SevenNet-0+D3(BJ) (machine-learned potential) run on cubic magnesium hexafluorozirconate, under 5 GPa finished: mean atomic volume = 15 Å³ per atom
PET-OMat-S (machine-learned potential) run on ZnO (F-43m), -1.5% biaxial strain in the (110) plane finished: lowest q = 0 optical phonon frequency ν_opt (minus sign if imaginary) = 369.5 cm-1
DFT-LDA run on Co2Pt2PdNi (C2/m), under 6 GPa finished: net spin moment = 0.9 μB/atom
DFT (PBE) run on Ag3Cu2AuSn2 (R3m) finished: N(E) within ~0.2 eV of EF = 0.243 states/eV per atom
PBE+D3(BJ) run on BiSbS3 (R3m) finished: elastic stiffness constant C33 = 40.62 GPa, elastic stiffness constant C44 = 24.16 GPa
DFT (PBEsol) run on TaW (Cmmm), +1.2% biaxial strain parallel to (001) finished: cell parameter a = 3.242 Å, b lattice parameter = 4.618 Å, c lattice constant = 4.456 Å, calculated density = 18.16 g cm⁻³, average nearest-neighbor distance ⟨dNN⟩ = 2.756 Å, min. Ta–1NN distance = 2.756 Å
DFT (PBE) run on ZrTiV2O8 (Cm) finished: calculated band-gap energy = 0.2 eV
DFT (PBEsol) run on Ba2PbTiO6 (Pmm2), -3.6% axial strain in the [100] direction finished: mean atomic volume = 14 Å³ per atom
r2SCAN meta-GGA run on SrNi2As2 (I4/mmm) finished: mean atomic volume = 18 Å³ per atom
DFT (PBEsol) run on iron(III) tantalate (F222), uniaxially strained by +1.6% along [100], zero transverse strain finished: net spin moment = 0.0 μB/atom
DFT (PBEsol) run on HgGeO3 (R32), under 12 GPa finished: volumetric change = -6.194 %
MS2 run on K2TaNbO6 (R3m) finished: calculated band-gap energy = 2.4 eV [experiment: KTa0.5Nb0.5O3 (alloy): band gap 3.6 eV]
DFT (PBEsol) run on O2-LiCoO2 (P63mc) finished: cell parameter a = 2.801 Å, c lattice constant = 9.381 Å, calculated density = 5.098 g cm⁻³, average nearest-neighbor distance ⟨dNN⟩ = 1.942 Å, min. Co–1NN distance = 1.906 Å, longest Co bond length in the first coordination shell = 1.908 Å [experiment: a = 2.806, c = 9.52 Å (O2); LiCoO2 (layered rhombohedral, R-3m): density 5.05 g/cm³]
PBE+D3(BJ) run on VW2MoSe8 (P-6m2) finished: mean atomic volume = 20 Å³ per atom
r2SCAN meta-GGA run on InBBi2 (R3m) finished: N(E) within ~0.2 eV of EF = 0.492 states/eV per atom, Fermi-surface average of vF = 6.673 10⁵ m/s
r2SCAN meta-GGA run on CsNdO2 (I4_1/amd) (remark: doubtful: it includes the strain energy of another functional's geometry) finished: formation energy = -2.2 eV per atom
DFT (PBEsol) run on cobalt monosilicide (Fm-3m) finished: mean atomic volume = 12 Å³ per atom
DFT (PBEsol) run on Ba2ZrTiO6 (P4/mmm) finished: cell parameter a = 5.756 Å, c lattice constant = 4.106 Å, calculated density = 6.222 g cm⁻³, average nearest-neighbor distance ⟨dNN⟩ = 2.177 Å, min. Ba–1NN distance = 2.878 Å, longest Ba bond length in the first coordination shell = 2.891 Å
PBEsol+D3(BJ) run on GeSi2N4 (Cc), +2% (001) biaxial strain, out-of-plane dimension fixed finished: calculated minimum direct band gap = 2.935 eV
DFT-LDA run on WReS4 (P-6m2), under 6 GPa finished: N(E) within ~0.2 eV of EF = 0.489 states/eV per atom, largest atomic spin magnetic moment = 0.000 Bohr magnetons
DFT-LDA run on MgGeN2 (P3m1) finished: calculated minimum direct band gap = 0.375 eV [experiment: MgGeN2 (Pna21): band gap 4.28 eV (film, optical transmittance)]
rSCAN run on Ba2ZrSnO6 (P4/mmm) finished: harmonic mean of the directional hole effective masses = 1.264 mₑ
AM05 run on ThPdSn (F-43m) finished: bulk elastic modulus = 108 GPa
AM05 run on GaH2F (P4/mmm) finished: lowest q = 0 optical phonon frequency ν_opt (minus sign if imaginary) = 99.40 cm-1